Computed values

- K4CdAs2 (R-3m), Sr substituting for K (10-fold site), 1 in 16: r2SCAN calculated maximum gap around the Fermi energy 0.909 eV, calculated HOMO-LUMO energy gap ΔE_HL 0.000 eV
- germanium(II) sulfide, 2D slab: HSE06 calculated maximum gap around the Fermi energy 2.494 eV, calculated HOMO-LUMO energy gap ΔE_HL 2.494 eV
- CdI2, sheet, under +2.25% of biaxial strain in its plane: r2SCAN calculated maximum gap around the Fermi energy 2.970 eV, calculated HOMO-LUMO energy gap ΔE_HL 2.970 eV
- Hf2TiSiO8 (Cmm2), neutral O vacancy (site 3 of 4), 24-atom cell: PBE calculated maximum gap around the Fermi energy 2.375 eV, calculated HOMO-LUMO energy gap ΔE_HL 0.060 eV
- Ti2Pt2GeSi (P-4m2), under -0.75% of biaxial strain in the (001) plane: HSE06 calculated maximum gap around the Fermi energy 1.624 eV, calculated HOMO-LUMO energy gap ΔE_HL 1.624 eV
- BC₂N (Pmm2), neutral B on the C site (next to 2 C and 2 N), 32-site supercell: r2SCAN calculated maximum gap around the Fermi energy 2.026 eV, calculated HOMO-LUMO energy gap ΔE_HL 0.000 eV; vs measured: undoped BC2N (phase not stated): band gap = 2.0 eV
- HfZr₃O₈ (Pmm2), neutral Hf on the Zr site (site 2 of 2), 24-site supercell: SCAN calculated maximum gap around the Fermi energy 4.713 eV, calculated HOMO-LUMO energy gap ΔE_HL 4.713 eV
- CdHg₂Te₃ (Cm): PBE0 calculated maximum gap around the Fermi energy 1.254 eV, calculated HOMO-LUMO energy gap ΔE_HL 1.254 eV
- W₃MoS₈ (P6̄m2), neutral S monovacancy (site 2 of 4), 48-site supercell: HSE06@PBE calculated maximum gap around the Fermi energy 0.933 eV, calculated HOMO-LUMO energy gap ΔE_HL 0.933 eV; vs measured: Mo0.25W0.75S2 (alloy, P63/mmc): band gap = 2.27 eV (1 layer, 300 K, scanning tunnelling spectroscopy)
- Ca₂Ti₂MnO₈ (C2/m): HSE06 calculated maximum gap around the Fermi energy 4.022 eV, calculated HOMO-LUMO energy gap ΔE_HL 4.022 eV, largest single-site spin moment (m_max) 2.618 Bohr magnetons
- cesium hexabromoselenate(IV) (Fm3̄m): PBEsol calculated maximum gap around the Fermi energy 1.739 eV, calculated HOMO-LUMO energy gap ΔE_HL 1.739 eV
- CsBrF4 (Immm): PBEsol calculated maximum gap around the Fermi energy 3.245 eV, calculated HOMO-LUMO energy gap ΔE_HL 3.245 eV
- KLiTaNbO₆ (R3): r2SCAN calculated maximum gap around the Fermi energy 3.238 eV, calculated HOMO-LUMO energy gap ΔE_HL 3.238 eV
- Rb₂GeS₃ (C2/m), N-on-S substitution (6-fold site), 5.56% N substitution: HSE06@PBE (remark: doubtful) calculated maximum gap around the Fermi energy 2.314 eV
- Ga₄Al₂P₃As₃ (P3m1), Ge-on-P substitution (site 3 of 3), 1/9 substitution: PBEsol calculated maximum gap around the Fermi energy 0.778 eV, calculated HOMO-LUMO energy gap ΔE_HL 0.000 eV
- WSSe (Pm): GFN1-xTB (tight binding) calculated maximum gap around the Fermi energy 1.455 eV, calculated HOMO-LUMO energy gap ΔE_HL 1.455 eV; vs measured: WSSe (P3m1): optical gap = 1.84 eV (film, 1 layer, photoluminescence band centre)
- LiAuS (Fddd), Cd-on-Li substitution, 1/8 substitution: r2SCAN (remark: doubtful: the moment doesn't fit the electron count, so bands are partly filled on this k-mesh) calculated maximum gap around the Fermi energy 1.287 eV, calculated HOMO-LUMO energy gap ΔE_HL 0.000 eV
- Cd₄SSe₃ (Cm): HSE03 calculated maximum gap around the Fermi energy 1.523 eV, calculated HOMO-LUMO energy gap ΔE_HL 1.523 eV
- monoclinic GaAlO3 (C2/m), Si substituting for Ga, 25% Si: PBE+D3 calculated maximum gap around the Fermi energy 3.076 eV, calculated HOMO-LUMO energy gap ΔE_HL 0.000 eV; vs measured: GaAlO3 (alloy, R-3c): band gap = 6.45 eV (film, XPS energy-loss onset)
- theta-Al2O3 (C2/m), N substituting for O (site 2 of 3), 1 in 18: PBE+D3(BJ) calculated maximum gap around the Fermi energy 2.799 eV, calculated HOMO-LUMO energy gap ΔE_HL 1.648 eV; vs measured: undoped Al2O3 (θ, C2/m): band gap = 7.4 eV
- Ba₂SrTi₃O₉ (Pm), Fe-on-Ti substitution (site 1 of 2), 1/6 substitution: PBEsol (remark: doubtful) calculated maximum gap around the Fermi energy 0.540 eV
- Al2Se3 (Cc), neutral He interstitial, 30-atom cell: r2SCAN calculated maximum gap around the Fermi energy 2.525 eV, calculated HOMO-LUMO energy gap ΔE_HL 2.525 eV; vs measured: undoped Al2Se3 (Cc): band gap = 3.1 eV
- W₃MoSe₄Te₄ (Pmm2): PBEsol calculated maximum gap around the Fermi energy 0.672 eV, calculated HOMO-LUMO energy gap ΔE_HL 0.672 eV
- GaAl₂As₃ (P3m1), neutral As on the Ga site, 24-site supercell: PBEsol0 calculated maximum gap around the Fermi energy 1.014 eV, calculated HOMO-LUMO energy gap ΔE_HL 1.014 eV